First-principles data

Compound & Space group & System & measured & Functional & Remark & Result \\
\hline
Mg3Hf3NiPd5 & Cmm2 & - & - & TPSS & - & D(E) averaged from about 0.4 eV below to about 0.4 eV above E$_{F}$ 0.602 states/eV per atom \\
3C-AlN & - & -1% uniaxial strain parallel to [110] & unstrained AlN (P63mc): volume 10.43 Å³/atom (diffraction) & GGA-PBEsol & - & atomic volume 10 Å³ per atom \\
TiMo6 & R-3m & - & - & GGA-PBEsol & - & lowest zone-center optical phonon frequency (negative if imaginary) 174.5 cm^-1 \\
cubic BaF2 & Fm-3m & -1.6% biaxial strain in the (110) plane & unstrained BaF2 (Fm-3m): smallest direct gap 11.0 eV (far-UV reflectance) & DD-PBE0 & - & calculated minimum vertical band gap 11.53 eV \\
Sr$_{2}$SH$_{2}$ & I4/mmm & lattice parameters set to Ba$_{2}$SH$_{2}$ values & - & N12 & without LO-TO splitting & top zone-centre optical mode 858 cm^-1 \\
Pb$_{4}$SnSe$_{2}$Te$_{3}$ & R3m & -4.5% (0001) biaxial strain & - & r²SCAN & without LO-TO splitting & top zone-centre optical mode 150 cm^-1 \\
Ni$_{2}$C & P-62m & - & - & r²SCAN & - & D(E) averaged from about 0.2 eV below to about 0.2 eV above E$_{F}$ 0.358 states/eV per atom \\
Cs$_{2}$AuBr & Cmcm & lattice parameters set to Cs$_{2}$AuCl values & - & HSE & - & calculated minimum vertical band gap 1.107 eV \\
Heusler NbRu$_{2}$Al & - & - & volume 14.43 Å³/atom (diffraction) & HSE & - & atomic volume 14 Å³ per atom \\
rock salt MgO & - & shear strain of +4.5% between the [001] and [110] directions & unstrained MgO (Fm-3m): band gap 7.77 eV (reflectance) & GLLB-SC & - & calculated minimum vertical band gap 8.062 eV \\
RbKSc$_{2}$S$_{4}$ & P-6m2 & - & - & HSE & - & calculated E$_{gap}$ 2.8 eV \\
AlB$_{2}$As$_{3}$ & P3m1 & - & - & HSE & - & calculated E$_{gap}$ 1.0 eV \\
CsRb$_{2}$BiF$_{6}$ & R3 & - & - & r²SCAN & - & lowest zone-center optical phonon frequency (negative if imaginary) 62.26 cm^-1; average ε$_{∞}$ 2.177; direction-averaged n(0) 1.476; optical birefringence (extraordinary minus ordinary) -0.016 \\
InSbTe$_{4}$ & C2/m & - & - & SevenNet-l3i5 (machine-learned potential) & - & incompressibility 37 GPa \\
TlSe-type InGaTe$_{2}$ & - & - & - & DFT-LDA & doubtful & lowest zone-center optical phonon frequency (negative if imaginary) -47.93 cm^-1 \\
Mg$_{3}$PtZn$_{3}$Ge$_{2}$ & P-62m & - & - & GGA-PBEsol & - & lowest zone-center optical phonon frequency (negative if imaginary) 81.91 cm^-1; phonon-limited basal-plane resistivity at 300 K 16.69 uOhm cm; ρ$_{ph}$(300 K) along c 9.952 uOhm cm; λ$_{e}$-ph 0.395; conduction-electron mean free path at 300 K 11.70 nm \\